Simulation summary

Formula & Space group & Case & Theory & Remark & Volume [Å³/atom] & measured \\
\hline
NiGe & Pmmn & - & LDA & - & 12 & NiGe (Pnma): volume 13.40 Å³/atom (diffraction) \\
SnNb₂GaSb₂ & P-4m2 & - & LDA & - & 20 & - \\
BaSnAs & P2₁/m & - & r2SCAN+SOC & - & 33 & - \\
CoPd2Ni3As3 & Amm2 & - & PET-OMat-S (machine-learned potential) & - & 13 & - \\
ordered In₀.₂Sc₀.₂Al₀.₆N & R3m & - & LDA & - & 12 & - \\
ordered InP₀.₂Sb₀.₈ & R3m & biaxial ε∥ = -1.5%, (0001) plane & HISS & - & 32 & - \\
Ba₂ZnSn & Fm-3m & - & MS1 & - & 36 & - \\
Ag₂HgSiTe₄ & Pmn2₁ & - & r2SCAN & - & 32 & - \\
NaBrF₂ & P6₃/mmc & - & BEEF-vdW & - & 19 & - \\
monoclinic ZrO₂ & P2₁/c & - & rigid-ion Morse (force field) & - & 12 & volume 11.73 Å³/atom (298 K, diffraction) \\
Cu₂AgSbTe₄ & C2/m & - & r2SCAN & - & 26 & - \\
chalcopyrite CuAlSe2 & I-42d & +1% biaxial strain in the (100) plane & r2SCAN & - & 22 & unstrained CuAlSe2 (I-42d): volume 21.54 Å³/atom (diffraction) \\
SrTiSb & I4/mmm & biaxial ε∥ = +1%, (110) plane & PBEsol & - & 27 & - \\
K₂SnSe₃ & P-1 & biaxial ε∥ = -1.5%, (001) plane & r2SCAN & - & 33 & - \\
Rb₂SrSnS₄ & I-42m & - & SevenNet-0+D3(BJ) (machine-learned potential) & - & 29 & - \\
Ac₂SeSBr₂ & P-4m2 & - & PBEsol & - & 32 & - \\
CsAuS & Cmcm & - & r2SCAN & - & 34 & - \\
HfTaGa & Ima2 & - & PBEsol & - & 18 & - \\
YAl₂B₂N₅ & Imm2 & - & PET-OMat-S (machine-learned potential) & - & 10 & - \\
RbH₂I & Pmmn & - & SevenNet-0+D3(BJ) (machine-learned potential) & doubtful: it relaxed to a cell whose proportions differ from the given one's by over 8% & 26 & - \\
Au₂Al₃ & P-3m1 & - & HSE06 & - & 18 & - \\
ordered Rb₀.₅K₀.₅O₃ & C2/m & - & HSE06 & - & 18 & - \\
ordered LiMg₀.₅Cd₀.₅N & R3m & - & PBEsol & - & 11 & - \\
1T-PtSe2 & P-3m1 & - & LDA & doubtful: it relaxed to a cell whose proportions differ from the given one's by over 8% & 19 & volume 20.18 Å³/atom (diffraction) \\
V₂Ni & Fmmm & - & PBEsol & - & 12 & - \\
Ba₂FeTaO₆ & Fm-3m & - & r2SCAN+rVV10 & not the ground state & 13 & - \\
ScAl₄As₅ & I-4 & - & HSE06 & - & 24 & - \\
ordered Cd₀.₇₅Zn₀.₂₅Te & P-4m2 & - & MS1 & - & 33 & - \\
NiSi2 & Fm-3m & -0.75% biaxial strain in the (110) plane & r2SCAN+rVV10 & - & 13 & unstrained NiSi2 (Fm-3m): volume 13.17 Å³/atom (diffraction) \\
FeB-type HfSi & - & - & r2SCAN+SOC & - & 17 & volume 16.97 Å³/atom (diffraction) \\
Ba₃SSe₂ & C2/c & - & PBEsol & - & 34 & - \\
beta-MoGe₂ & I4/mmm & - & MACE-MPA-0 (machine-learned potential) & - & 16 & MoGe2 (Pnma): volume 15.65 Å³/atom (diffraction) \\